First-principles data

Q: What does LC-ωPBE give for monoclinic CdMgSeS (Cc)?
A: The theoretical E_g is 7.6 eV.

Task: estimate the r2SCAN result for rhombohedral ZnCdTe2 (R3m).
Answer: mean atomic volume 32 A^3/atom

Task: estimate the r2SCAN result for RbLiBr2 (Immm) (at 3 GPa).
Answer: static k value 5

Q: What does PET-OMat-S (machine-learned potential) give for monoclinic TaTiSi2 (P2/m)?
A: The lowest optical phonon frequency at Γ (imaginary shown as negative) is -92.23 cm⁻¹.

Task: estimate the SevenNet-0 (machine-learned potential) result for Ir5Pt (Cmmm) (remark: without LO-TO splitting).
Answer: ω_max(Γ) 174 cm⁻¹

Task: estimate the HSE06 result for tetragonal NiSi2 (P4/mmm).
Answer: density of states N(E) averaged over approximately E_F ± 0.2 eV 0.291 states/eV per atom and mean Fermi velocity ⟨v_F⟩ 7.368 10⁵ m/s

Task: estimate the rMS-RPBEl result for half-Heusler CoMnTe (-1.5% uniaxial deformation along [111]).
Answer: density of states N(E) averaged over approximately E_F ± 0.2 eV 0.416 states/eV per atom, mean Fermi velocity ⟨v_F⟩ 4.698 10⁵ m/s, spin polarization near E_F 99.41 %, highest spin magnetic moment among all atomic sites 3.718 Bohr magnetons, E_strained − E_unstrained 1.856 meV atom⁻¹ and σ_uniaxial (tensile > 0) -2.190 GPa

Task: estimate the PBEsol result for cubic LiNa7Te4 (P-43m).
Answer: harmonic mean of the directional hole effective masses 0.612 m0, G_VRH 11.36 GPa, modulus of elasticity (Hill average) 28.86 GPa, highest phonon frequency at q = 0 for the cell used in the calculation 235.3 cm⁻¹, ΔE_mix vs. Fm-3m Li2Te and Fm-3m Na2Te 15.52 meV atom⁻¹ and ν_VRH 0.271

Q: What does N12 give for orthorhombic CuPtSc (Cmcm)?
A: The E_f is -0.7 eV atom⁻¹.

Q: What does M06 give for orthorhombic AlGaBP3 (Imm2)?
A: The theoretical E_g is 2.3 eV.

Task: estimate the PBEsol result for hexagonal SnNi3 (P6_3/mmc) (-1.2% uniaxial deformation along [1-100]).
Answer: mean atomic volume 12 A^3/atom
In the lab, unstrained SnNi3 (P63/mmc) shows a volume of 12.89 Å³/atom (diffraction).

Task: estimate the EAM (force field) result for cubic Al3W (Pm-3m).
Answer: lowest optical phonon frequency at Γ (imaginary shown as negative) 135.8 cm⁻¹

Task: estimate the PBEsol result for orthorhombic Ba4Se3Te (Pmmm).
Answer: bulk modulus 38 GPa

Task: estimate the PBEsol+D3(BJ) result for trigonal Cs3H2F (P-3m1) (remark: doubtful: it includes the strain energy of another functional's geometry).
Answer: E_f -1.1 eV atom⁻¹

Q: What does r2SCAN give for orthorhombic ZrGe (Cmcm)?
A: The electrical resistivity at 300 K is 27 uOhm cm.
In the lab, ZrGe (Pnma) shows a resistivity of 61.8 μΩ cm (298 K).

Q: What does r2SCAN give for YNbO4 (I41/amd)?
A: The harmonic mean of the directional hole effective masses is 1.539 m0 and the total energy with respect to the I41/a structure is 117.1 meV atom⁻¹.

Task: estimate the r2SCAN result for orthorhombic CuNiRuTa (Pmmm) (-2.4% (001) biaxial strain).
Answer: maximum distance from Cu to its first-shell neighbors 2.748 angstrom and strain component in the direction normal to (001) 2.313 %

Task: estimate the HSE12 result for hexagonal ZnMgO2 (P-6m2).
Answer: theoretical smallest direct gap 4.311 eV
In the lab, ZnMgO2 (alloy, P63mc) shows a band gap of 4.5 eV (film).

Q: What does PET-OMAD-S+D3(BJ) (machine-learned potential) give for monoclinic TiZrHfS6 (Cm) (-2.4% uniaxial deformation along [010])?
A: The E_strained − E_unstrained is 4.588 meV atom⁻¹ and the σ_uniaxial (tensile > 0) is -3.208 GPa.

Q: What does LDA give for tetragonal ZnAu3 (P4/mmm)?
A: The E_f is -0.1 eV atom⁻¹.

Q: What does PBEsol give for TaBiV2O10 (Amm2) (remark: without LO-TO splitting)?
A: The ω_max(Γ) is 962 cm⁻¹.

Q: What does WC give for orthorhombic Ta2SiGe (Cmmm) (remark: doubtful: it includes the strain energy of another functional's geometry)?
A: The E_f is -0.2 eV atom⁻¹.

Task: estimate the HSE06+D3(BJ) result for GeTe2 (P21/c) (at 1.5 GPa).
Answer: density of states N(E) averaged over approximately E_F ± 0.4 eV 0.118 states/eV per atom

Q: What does TASK give for cubic RhAsSe (P2_13) (5 GPa)?
A: The theoretical smallest direct gap is 1.754 eV.

Task: estimate the HISS result for rhombohedral Al4GaPSb4 (R3m).
Answer: mean atomic volume 27 A^3/atom

Task: estimate the rVV10 result for trigonal Ti3S2Se4 (P3m1) (remark: without LO-TO splitting).
Answer: ω_max(Γ) 339 cm⁻¹

Task: estimate the r2SCAN result for tetragonal Al3InP2Sb2 (P-4m2).
Answer: harmonic mean of the directional hole effective masses 0.235 m0

Task: estimate the MS1 result for V6NiPt (Pm-3).
Answer: theoretical E_g 0.0 eV

Q: What does HISS+SOC give for orthorhombic AgGe (Cmcm) (remark: doubtful)?
A: The mean Fermi velocity ⟨v_F⟩ is 9.248 10⁵ m/s.

Task: estimate the HSE06 result for tetragonal Co4CuFeSc2C2 (I4/mmm) (8 GPa).
Answer: mean atomic volume 11 A^3/atom

Q: What does r2SCAN give for monoclinic Ga2InBP4 (Pm)?
A: The ρ_calc is 4.200 g/cm3, the average nearest-neighbor distance ⟨d_NN⟩ is 2.203 angstrom, the lattice parameter along the a axis is 6.572 angstrom, the lattice constant b is 3.760 angstrom, the cell length c is 6.643 angstrom and the conventional unit cell angle β is 110.5 °.

Task: estimate the r2SCAN result for orthorhombic Ir3AlTa (Cmcm).
Answer: density of states N(E) averaged over approximately E_F ± 0.2 eV 0.407 states/eV per atom